- zinc-blende CuCl (F-43m): RPBE computed VBM–CBM gap 0.57 eV; vs experiment: band gap 3.3 eV (at the zone centre)
- zinc-blende InAs (F-43m), on the r2SCAN+rVV10 structure: G₀W₀@HSE06 computed VBM–CBM gap 0.51 eV; vs experiment: band gap 0.36 eV (zinc blende)
- BaV2O6·H2O (P212121, #19), structure relaxed at the r²SCAN level: an optimally tuned hybrid with spin-orbit coupling computed VBM–CBM gap 6.65 eV
- strontium lithium nitridoaluminate (LiSrAl3N4) (P-1, #2): revPBE computed VBM–CBM gap 2.97 eV; vs experiment: band gap 4.7 eV
- Mo2S3 (P21/m): B3LYP computed VBM–CBM gap 0.00 eV
- AsI3 (R-3), on the r2SCAN+rVV10 structure: mTASK computed VBM–CBM gap 2.83 eV; vs experiment: band gap 2.08 eV (293 K, indirect, optical absorption)
- CsCdAuS2 (Cmme, #67), geometry: r2SCAN-rVV10: G₀W₀@HSE06 computed VBM–CBM gap 3.81 eV; vs experiment: CsCdAuS2 (orthorhombic): band gap 3.06 eV
- chalcopyrite LiGaTe2 (I-42d), on the r2SCAN+rVV10 structure: HISS computed VBM–CBM gap 2.73 eV; vs experiment: band gap 2.31 eV (chalcopyrite)
- manganese germanium diphosphide (MnGeP2) (I-42d, #122), structure relaxed at the r²SCAN level: HSE06 computed VBM–CBM gap 1.83 eV
- InSb2Se4Br (C2/m, #12), geometry: r2SCAN-rVV10: QSGW computed VBM–CBM gap 1.92 eV; vs experiment: band gap 1.35 eV (UV-vis diffuse reflectance)
- Ba9SrTi10O30 (P4, #75): PBE computed VBM–CBM gap 1.85 eV
- orthoferrite SmFeO3: HSE06 (remark: 4f levels left out) computed VBM–CBM gap 3.62 eV; vs experiment: optical gap 2.06 eV
- spinel ZnGa2O4 (Fd-3m), on the r2SCAN structure: G₀W₀@r2SCAN computed VBM–CBM gap 4.98 eV
- K3CdB5O10 (P21/c, #14), structure relaxed at the r²SCAN level: LC-ωPBE computed VBM–CBM gap 11.35 eV
- K3Nb2AsSe11 (Cc, #9), geometry: r2SCAN-rVV10: B3LYP computed VBM–CBM gap 2.34 eV
- neodymium gallate (NdGaO3) (Pnma, #62): BLYP (remark: 4f levels left out) computed VBM–CBM gap 3.12 eV; vs experiment: band gap 3.8 eV (single crystal)